DFT results

## LiPrO$_2$ (I4/mcm, tetragonal)
r2SCAN results
average volume per atom: 11.9 Å^3/atom

## TaFeC (P4/nmm, tetragonal)
r2SCAN results
average volume per atom: 11.6 Å^3/atom

## NaGeBr3 (Cmc21)
r²SCAN+rVV10 results
average volume per atom: 27.6 Å^3/atom

## Cr2P2O7 (C2/m)
r²SCAN+rVV10 results
average volume per atom: 11.5 Å^3/atom
measured: Cr2P2O7 (C2/c): volume 11.83 Å³/atom (140 K, diffraction)

## UWO$_4$ (P2/c, monoclinic)
r2SCAN results
average volume per atom: 12.8 Å^3/atom

## ZrNbNi2 (Pmma)
r2SCAN results
average volume per atom: 15.5 Å^3/atom

## Ti2Mn3Ge3O (P63/mcm)
r2SCAN results
average volume per atom: 14.4 Å^3/atom

## CaCo5 (P6/mmm)
r2SCAN results
average volume per atom: 14.0 Å^3/atom